Simulation summary

HSE06 hybrid DFT gives a Cu2MgSe4Sn(110) slab [Pmn21] (film 10.6 angstroms in thickness) a calculated smallest direct gap of 1.642 eV.
optPBE-vdW predicts that BaCaSn [Pnma] has a calculated smallest direct gap of 0.294 eV.
HSE06+D3 predicts that Ga8Se5Te3 [Cm] has a calculated smallest direct gap of 1.450 eV.
HSE06+D3(BJ) gives a two-dimensional structure of zinc metastannate (ZnSnO3) [R3m] (layer number N = 1) a calculated smallest direct gap of 0.305 eV. In experiments on bulk ZnSnO3 (R-3), the optical gap is 3.7 eV (at an unstated temperature, by optical absorption).
rev-vdW-DF2 gives a BiBrCa4Te2(100) slab [I4/mmm] (film 9.4 angstroms in thickness) a calculated smallest direct gap of 1.365 eV.
HSE12s predicts that an Ag2BiSbSe4(110) slab [Imma] (film 11.4 angstroms in thickness) has a calculated smallest direct gap of 1.592 eV.
HISS+SOC predicts that AsAuO3 [C2/m] has a calculated smallest direct gap of 0.826 eV and a hole mass (harmonic mean over directions) of 0.826 m_e.
HISS gives a HgSSeZn(110) slab [P2221] (film 4.1 angstroms in thickness) a calculated smallest direct gap of 3.067 eV.
HISS predicts that a CdHg3Se5Zn(100) slab [Imm2] (film 8.5 angstroms in thickness) has a calculated smallest direct gap of 1.812 eV.
HISS+SOC predicts that potassium lanthanum sulfide (KLaS2) [R-3m] has a calculated smallest direct gap of 4.170 eV.
sX-LDA gives the (11-20) surface of PbSn2S3 [P-3m1] (4.1 Å film) a calculated smallest direct gap of 1.855 eV.
DFT-LDA gives a two-dimensional structure of titanium trisulfide (TiS3) [Cmcm] (layer number N = 1) a calculated smallest direct gap of 0.161 eV. When bulk TiS3 (P21/m) is measured, the band gap is 1.3 eV.
HSE06 hybrid DFT gives a stannite-type Cu2GeHgS4(100) slab (film 5.5 angstroms in thickness) a calculated smallest direct gap of 1.717 eV. In experiments on bulk Cu2GeHgS4 (high-temperature orthorhombic, Pmn21), the band gap is 1.6 eV.
HISS+SOC gives BiSbSeTe2 [R-3m] (remark: doubtful: the gap is so narrow that the bands may be crossed or inverted) a calculated smallest direct gap of 0.100 eV.
HSE06 hybrid DFT gives double perovskite La2O6PtZn a calculated smallest direct gap of 3.339 eV.
DFT-LDA gives a two-dimensional structure of AlGaSSe [P-3m1] (2 ML) a calculated smallest direct gap of 2.182 eV.
HSE06+D3 predicts that CdH3I3S [P1] has a calculated smallest direct gap of 3.270 eV.
HSE06 hybrid DFT predicts that a Ga2NP(110) slab [Pmc21] (film 12.1 angstroms in thickness) has a calculated smallest direct gap of 2.027 eV.
HSE06 hybrid DFT gives hafnium monosulfide (HfS) [I41md] a calculated smallest direct gap of 0.444 eV.
DFT-LDA gives a two-dimensional structure of BrPoSc [Pmmn] (layer number N = 1) a calculated smallest direct gap of 0.346 eV.
r2SCAN meta-GGA gives the (010) surface of Pb3S2Se [P21/m] (4.2 Å film) a calculated smallest direct gap of 2.114 eV.
HSE06 hybrid DFT gives the (110) surface of Bi3InTe6 [Cmc21] (9.6 Å film) a calculated smallest direct gap of 1.491 eV.
DFT-LDA predicts that the (110) surface of In3P2Sb [Cmc21] (4.2 Å film) has a calculated smallest direct gap of 1.838 eV.
r2SCAN meta-GGA gives the (010) surface of lead(IV) sulfide (PbS2) [Pnnm] (film 10.5 angstroms in thickness) a calculated smallest direct gap of 0.909 eV.
GW (G0W0@PBEsol) gives an AsLaSSr(11-20) slab [R3m] (film 4.3 angstroms in thickness) a calculated smallest direct gap of 3.140 eV.
SG4 predicts that orthorhombic CsMnO4 [Pnma] has a calculated smallest direct gap of 2.416 eV.
DFT-LDA predicts that a SeTe4Zn5(100) slab [I-4m2] (film 4.2 angstroms in thickness) has a calculated smallest direct gap of 2.173 eV.
HSE03 gives a MgS2Zn(110) slab [Pmn21] (film 10.1 angstroms in thickness) a calculated smallest direct gap of 3.652 eV.
HISS gives MgO2Zn [P4/nmm] a calculated smallest direct gap of 5.938 eV. In experiments on MgO2Zn (alloy, P63mc), the band gap is 4.5 eV (film).
HSE06 hybrid DFT gives the (110) surface of RbCl2F [P4/mmm] (16.8 Å film) a calculated smallest direct gap of 4.236 eV.
HSE06 hybrid DFT gives Ba2INaO6 [Fm-3m] a calculated smallest direct gap of 4.580 eV.
HSE06 hybrid DFT predicts that the (110) surface of TaN [I41md] (5.1 Å film) has a calculated smallest direct gap of 0.969 eV.